Simulation summary

r²SCAN gives substitutional P on the Mg site in orthorhombic MgCu2O3 (Pmmn, orthorhombic) (doped with 25% phosphorus) a unit-cell edge length a of 4.002 Å, a b lattice parameter of 9.725 Å, a c-axis length of 3.013 Å and an average nearest-neighbor distance at the 6-coordinate dopant site of 1.746 Å. r²SCAN predicts that orthorhombic LaIrIn4 (Pmma, orthorhombic) has a unit-cell edge length a of 8.459 Å, a b lattice parameter of 4.465 Å, a c-axis length of 7.497 Å, a ρ of 9.269 g/cm3, a mean distance to the closest neighbouring atom of 2.824 Å and a minimum distance between any two atoms of 2.620 Å. TM gives the (101) surface of In2AlTe4 (I-42m) (11.3 Å film) a workfunction of 4.57 eV. HSE06 gives cubic RbCaH3 (Pm-3m, cubic) a unit-cell edge length a of 4.529 Å, a ρ of 2.298 g/cm3, a mean distance to the closest neighbouring atom of 2.452 Å and an average nearest-neighbor distance around Rb (CN = 12) of 3.203 Å. Measurements on it find a = 4.547 Å (experimental value quoted from Sato et al.). Stillinger-Weber (force field) gives rhombohedral CdZn4Se4Te (R3m, rhombohedral) a lowest zone-center optical phonon frequency (negative if imaginary) of 36.94 cm-1. r²SCAN+SOC gives the (1 1 0) monoclinic Ta5Pt surface (C2/m, monoclinic) (thickness t = 6.3 Å) (remark: doubtful: it includes the strain energy of another functional's geometry) a γ_surf of 2.96 J m-2. OFR2 gives the (110) surface of TiRhCoZn (F-43m) (10.4 Å film) (remark: doubtful: it includes the strain energy of another functional's geometry) a γ_surf of 2.32 J m-2. HSE06 gives the (1 1 0) tetragonal RuPt5Pd4 surface (P4/mmm, tetragonal) (thickness t = 7.7 Å) (remark: doubtful: it includes the strain energy of another functional's geometry) a γ_surf of 1.92 J m-2. r²SCAN predicts that monoclinic ordered In0.25Al0.75P (Pm, monoclinic) has a unit-cell edge length a of 6.476 Å, a b lattice parameter of 3.934 Å and a c-axis length of 6.825 Å. HSE06 predicts that cubic TiAu2Al (Fm-3m, cubic) has an electronic density of states near the Fermi level (within about 0.4 eV) of 0.346 states/eV per atom. HSE06+D3 predicts that a free-standing 2D crystal of monoclinic ZrSn2SSe5 (Cm, monoclinic) (1-layer slab) has a calculated band gap of 1.18 eV. GGA-PBEsol gives substitutional Si on the Ga site in tetragonal Li2InGaSe4 (I-4, tetragonal) (on 1 of 5 sublattice sites) a substitution energy of 1.74 eV. HSEsol predicts that triclinic GaSeTe (P1, triclinic) has a calculated band gap of 1.42 eV. HSE12s gives triclinic TlCr3Se5 (P-1, triclinic) an electronic density of states near the Fermi level (within about 0.4 eV) of 0.016 states/eV per atom and a maximum spin magnetic moment on a single atom of 3.221 μB. r²SCAN predicts that neutral Sc on the Al site (site 1 of 2) in tetragonal Sc5Al3 (P4/mmm, tetragonal) (32 atoms/cell) has an electronic density of states near the Fermi level (within about 0.4 eV) of 0.897 states/eV per atom. LDA predicts that the (100) surface of InAl2As3 (Pmn21) (8.2 Å film) has an electron affinity (EA) of 4.27 eV. r²SCAN predicts that the (1 1 0) orthorhombic TaVWSi6 surface (Fmm2, orthorhombic) (thickness t = 7.9 Å) has an electronic density of states near the Fermi level (within about 0.2 eV) of 0.440 states/eV per atom. AM05 predicts that neutral Zn on the Ni site in cubic ScNi4Zn (F-43m, cubic) (24-atom supercell, referenced to the pure elements) (remark: doubtful: it includes the strain energy of another functional's geometry) has an E_f of 0.08 eV. MACE-MPA-0 (machine-learned potential) predicts that hexagonal LaHfAu2Ga2 (P-6m2, hexagonal) has a lowest zone-center optical phonon frequency (negative if imaginary) of 62.56 cm-1. r²SCAN+D4 gives a neutral N monovacancy (site 4 of 6) in trigonal GaAl5N6 (P3m1, trigonal) (48 atoms/cell) a calculated electronic gap between occupied and empty levels of 0.000 eV. GGA-PBEsol predicts that a slab model of the (001) surface of Nb2Co7 (thickness of about 12 Å, with substitution of the outermost Co by Ni) has a workfunction of 5.04 eV. HSE06 predicts that rock-salt ZnO (Fm-3m, cubic) has a calculated widest band gap in the vicinity of the Fermi level of 2.695 eV and a calculated electronic gap between occupied and empty levels of 2.695 eV. Experiment gives ZnO (phase not stated) a band gap of 3.4 eV (intrinsic, undoped). B3PW91 gives Ge substituting for V in Mg3V2O8 (Cmce) (1 in 4) a calculated widest band gap in the vicinity of the Fermi level of 3.451 eV, a total spin moment per cell of 1 μB and a maximum spin magnetic moment on a single atom of 0.325 μB. Measurements on undoped Mg3V2O8 (Cmce) find an optical gap of 3.85 eV (fundamental absorption boundary, optical absorption). GGA-PBEsol gives orthorhombic LaThPt4Si4 (Cmmm, orthorhombic) a longitudinal sound speed in the polycrystalline material of 4.338 km/s, a polycrystalline shear wave velocity of 2.003 km/s and a Debye characteristic temperature from elastic data of 257.7 K. HSE06 predicts that the (11-20) trigonal SrLaIr2Ga2 surface (P-3m1, trigonal) (thickness t = 6.4 Å) (remark: doubtful: it includes the strain energy of another functional's geometry) has a γ_surf of 1.16 J m-2. LAK predicts that Mg6Sb2N (Fm-3m) has an atomic volume of 19.4 Å3/atom. r²SCAN+D3(BJ) gives a free-standing 2D crystal of triclinic NbSe2IBr (P-1, triclinic) (1-layer slab) (remark: doubtful) an orientationally averaged effective hole mass (harmonic average) of 1.497 mₑ. GGA-PBEsol predicts that the (0 0 1) monoclinic Y2Pd2Cu3 surface (C2/m, monoclinic) (thickness t = 11.8 Å) has an electronic density of states near the Fermi level (within about 0.2 eV) of 0.658 states/eV per atom. WC predicts that substitutional Nb on the Sc site in NiAs-type ScTe (on 1 of 24 sublattice sites) has an electronic density of states near the Fermi level (within about 0.4 eV) of 0.820 states/eV per atom. HSE06 gives the (0 1 0) monoclinic Ti2V2C3 surface (C2/m, monoclinic) (thickness t = 4.5 Å) a workfunction of 3.41 eV. r²SCAN+rVV10 predicts that Cl substituting for Te in Ti5Te4 (I4/m) (1 in 12) has an electronic density of states near the Fermi level (within about 0.4 eV) of 0.797 states/eV per atom. HSE06 gives a slab model of the (110) surface of Nb2IrPd (thickness of about 8 Å, with substitution of the outermost Nb by Ta) an electronic density of states near the Fermi level (within about 0.2 eV) of 0.540 states/eV per atom.